Computed values

copper magnesium aluminum oxide (CuMg14AlO16) in Pmmm by HSE => volume 9 Å³/atom
Ti4Al2CN in P-3m1 by r²SCAN => volume 13 Å³/atom
samarium indium telluride (Sm2InTe) in Cmcm by r²SCAN => shear modulus 34 GPa, Young's modulus 86 GPa
potassium praseodymium telluride (KPrTe2) in R-3m by r2SCAN+rVV10 => density 4.83 g/cm³, energy above competing phases -127 meV/atom
Co3Al2Si3O12 garnet by r2SCAN+U => energy of formation -2.6 eV/atom
intermetallic Ti3Nb2Mo in P2_1/m by r²SCAN => resistivity at 300 K of a square wire 8 nm wide in r2SCAN, with any correction for spin-orbit coupling 62.7 μΩ cm, Drude lifetime of the electrons at 300 K in r2SCAN, with any correction for spin-orbit coupling 5.2 fs, phonon-limited resistivity at 77 K by Ziman's formula in r2SCAN, with any correction for spin-orbit coupling 11.41 μΩ cm, plasma energy in r2SCAN 3.59 eV, rise of the phonon-limited resistivity with temperature at 300 K in r2SCAN, with any correction for spin-orbit coupling 0.361 % per K, ratio of the highest to the lowest resistivity by direction in r2SCAN, with any correction for spin-orbit coupling 1.75
cesium gadolinium cadmium telluride (CsGdCdTe3) in Cmcm by r2SCAN+rVV10 => volume 37 Å³/atom; vs measured: volume 37.29 Å³/atom (293 K, diffraction)
nickel indium sulfide (Ni3In2S2) in R-3m by r2SCAN+rVV10 => energy of formation -0.5 eV/atom
barium copper phosphide (Ba2Cu6P5) in I4/mmm by r2SCAN+rVV10 => bulk modulus 82 GPa
intermetallic Sc2Co2Ni15 in P6_3/mmc by r²SCAN => volume 12 Å³/atom
Cu2MgSiTe3Se in Cm by r2SCAN+rVV10 => net moment 0.0 μB/atom
scandium nickel phosphide (ScNiP) in Pnma, (210) surface plane, spin polarization neglected by r²SCAN => work function 3.8 eV
manganese indium aluminum sulfide (MnInAlS4) in Pnma by PBEsol+U, on the structure from r2SCAN => electronic permittivity 7.38
Sc5GeSe5 in C2/m, (101) surface plane by r2SCAN+rVV10 => work function 3.9 eV
GeAsTe2 in P4/mmm by r2SCAN+rVV10 => computed band gap 0.0 eV
niobium arsenide in I4_1md by r2SCAN+rVV10 => transmittance of daylight through a film 10 nm thick 23 %, plasmonic quality −ε1/ε2 at 633 nm 0.00, reflectance at 633 nm 51 %, contrast of the reflectance between polarisations at 633 nm 2 points
intermetallic CrRh3 in Pm-3m, gap: HSE06, wavelength: 365, period: 100, width: 30, height: 150 by an index that was given by hand (remark: with an index that was given by hand) => wire-grid extinction ratio at 365 nm 29.7 dB, wire-grid transmittance at 365 nm 71 %, film's refractive index n at 365 nm 1.91, film's extinction coefficient k at 365 nm 3.41
wulfenite (lead molybdate) by r2SCANh, of the electrons alone, at long wavelengths => birefringence 0.077, refractive index 2.162; vs measured: size of the birefringence 0.122 (wulfenite, at 589 nm), refractive index 2.26 (at 633 nm)
Sm-type yttrium by rev-vdW-DF2 => volume 32 Å³/atom; vs measured: Y (P63/mmc): volume 33.79 Å³/atom (diffraction)
rubidium rhodium phosphide (RbRhP) in P4/nmm, (001) surface plane by r²SCAN => work function 2.5 eV
Bi3Sb2Te2 in C2/m by G0W0@r2SCAN => lifetime of electrons at 2 eV by G0W0 12.2 fs, inelastic mean free path of electrons at 2 eV by G0W0 7.8 nm, inelastic mean free path of electrons at 5 eV by G0W0 1.37 nm, lifetime of holes at 2 eV by G0W0 5.4 fs, inelastic mean free path of holes at 2 eV by G0W0 3.1 nm
Nb2AlB6 in P6/mmm, (0001) surface by r2SCAN+rVV10 => work function 4.8 eV
iron cobalt germanide (Fe5Co4Ge) in R-3m by r²SCAN => energy of formation -0.2 eV/atom
magnesium indium nitride (Mg3InN) in Pm-3m by phonons alone in r2SCAN, at 300 K => mean free path of electrons at 300 K in r2SCAN, with any correction for spin-orbit coupling 15.1 nm, phonon-limited resistivity at 300 K 11.94 μΩ cm